DFT results

## Ga3PBi2 (#123)
GGA-PBEsol results
DOS near E_F (about ±0.2 eV): 0.436 states/eV per atom

## FeNi3 (#194)
optPBE-vdW results
DOS near E_F (about ±0.2 eV): 0.823 states/eV per atom
spin polarization around the Fermi energy: -61.95 %
maximum local spin moment: 2.747 μB
lab value: FeNi3 (Pm-3m): ordered moment 2.97 μB (for Fe, neutron diffraction)

## C16H16N2S4 (#2)
r²SCAN+D3(BJ)-ATM results
remark: doubtful
hole effective mass (harmonic mean over directions): 7.168 m₀

## ordered ZnS0.2Te0.8 (#166)
GGA-PBEsol results
optical reflectivity at a wavelength of 589 nm: 39.01 %
index of refraction n for 589 nm light: 4.069
Im(ñ) at 589 nm: 0.995
index of refraction n for 193 nm light: 1.241
Im(ñ) at 193 nm: 2.166

## Pd5AgP (P4/mmm)
r2SCAN meta-GGA results
optical reflectivity at a wavelength of 589 nm: 56.52 %
index of refraction n for 589 nm light: 2.535
Im(ñ) at 589 nm: 3.290
Im(ñ) at 193 nm: 1.388

## SrZn4Sn (F-43m)
HSE06 hybrid DFT results
calculated VBM–CBM gap: 0.00 eV

## Ti6SiGe5 (#5)
GGA-PBEsol results
DOS near E_F (about ±0.4 eV): 0.505 states/eV per atom

## Sn2NiMgO6 (#146), (0001)-layered antiferromagnetic order
r2SCAN meta-GGA results
theoretical density: 6.180 g/cm^3
mean nearest-neighbour distance: 2.037 Å